{"compound": "thallous chloride", "space_group": "Fm-3m", "method": "r2SCAN+SOC", "volume [Å³/atom]": 33.1, "experiment": "TlCl (Pm-3m): volume 29.68 Å³/atom (diffraction)"}